Computed values

| formula | symmetry | system | method | remark | mean atomic volume [Å³/atom] | experiment |
|---|---|---|---|---|---|---|
| GaIn4As3Bi2 | R3m | - | DFT (r2SCAN) | - | 31.1 | - |
| Ca₂AgO₆I | #146 | - | MACE-MPA-0+D3(BJ) (machine-learned potential) | - | 14.3 | - |
| Y₂Sc₂Se₃S | #6 | -3% biaxial strain in the (001) plane | HISS | - | 20.5 | - |
| KLa₂NbO₆ | #12 | -2% biaxial strain in the (001) plane | HSEsol | - | 15.0 | - |
| ordered ZrS₁.₂₅Se₀.₇₅ | #6 | - | r2SCAN+D3(BJ)-ATM+SOC | - | 24.1 | - |
| K₂HgTe | #225 | - | PET-OMat-S+D3(BJ) (machine-learned potential) | - | 34.4 | - |
| chalcopyrite MgSiP₂ | - | at 1 GPa | DFT (r2SCAN) | - | 20.5 | MgSiP2 (I-42d) at ambient pressure: volume = 20.65 Å³/atom (diffraction) |
| MoVB4 | P6/mmm | - | r2SCAN+SOC | - | 8.2 | - |
| GeSi₂C₃ | #8 | +2% biaxial strain in the (001) plane | DFT (r2SCAN) | - | 11.7 | - |
| LaScGa₄ | #191 | - | hybrid DFT (HSE06) | - | 20.3 | - |
| Hf₂NbC₃ | #12 | - | BEEF-vdW | - | 12.1 | - |
| SrHgSi | #194 | +0.8% uniaxial strain along [0001] | PET-MAD-S 1.6 (machine-learned potential) | - | 26.2 | - |
| ScLiTe₂ | #160 | - | DFT (PBEsol) | - | 27.7 | - |
| BaLa2Fe | R3m | - | MACE-MPA-0 (machine-learned potential) | - | 36.5 | - |
| Ca₂Cu₄Te₃Se | #8 | at 3 GPa | DFT (PBEsol) | - | 20.9 | - |
| V₃Mo₃Ge₂ | #155 | - | DFT (r2SCAN) | - | 14.1 | - |
| Mg₂Si | #225 | +3% biaxial strain in the (110) plane | SevenNet-0+D3(BJ) (machine-learned potential) | - | 21.3 | unstrained Mg2Si (Fm-3m): volume = 21.34 Å³/atom (diffraction) |
| BeCdZnS₃ | #8 | - | DFT (r2SCAN) | - | 19.6 | - |
| LuNi₄Al | #216 | - | rMS-RPBEl | - | 13.2 | - |
| Pd2AuCu | P4/mmm | - | DFT (r2SCAN) | - | 14.8 | - |
| Rb₄I₃BrF₄ | #38 | +1% uniaxial strain along [001] | DFT (PBEsol) | - | 28.9 | - |
| Ta₃Sn₂PbSe₆ | #189 | - | r2SCAN+SOC | - | 24.1 | - |
| KAg₃ZrSe₄ | #215 | -0.8% uniaxial strain along [110] | PET-OMat-S (machine-learned potential) | - | 30.9 | - |
| Zn4TeSe3 | Cm | - | DFT (r2SCAN) | doubtful: this method may have relaxed the cell to another structure than the given one | 27.5 | - |
| BaMg₂Au₂ | #139 | - | HSE03+SOC | - | 25.4 | - |
| Mg5In | P-62m | - | optB86b-vdW | - | 22.6 | - |
| ReFe₂Ni | #123 | at 2.5 GPa | AM05 | doubtful: it relaxed to a cell whose proportions differ from the given one's by over 8% | 11.0 | - |
| Ni2B | I4/mcm | - | hybrid DFT (HSE06) | - | 8.5 | volume = 8.82 Å³/atom (diffraction) |
| NiPt3Al8 | Pm-3m | - | OFR2 | - | 16.4 | - |
| Ga₇AlAs₇Bi | #160 | - | r2SCAN+D3(BJ) | - | 23.5 | - |
| In₄Ga₂P₃As₃ | #25 | - | PET-MAD-S 1.6 (machine-learned potential) | - | 25.1 | - |
| Ba4BiSb3O10 | P1 | - | SevenNet-0+D3(BJ) (machine-learned potential) | - | 18.0 | - |